TaSi2 in P4/nmm, on the lattice of TaGe2 / LDA / density of states within about 0.2 eV of the Fermi level 0.448 states/eV per atom
zincblende InSb in No. 216, biaxial ε∥ = +3%, (001) plane / WC / volume 35.1 Å³ per atom; vs measured: unstrained InSb (F-43m): volume = 33.85 Å³/atom (diffraction)
WTi2S2Se4 in No. 8 / LDA (remark: doubtful: it includes the strain energy of another functional's geometry) / formation energy -0.95 eV per atom
Au2PSe4 in I-42m / GGA-PBEsol / formation energy 0.05 eV per atom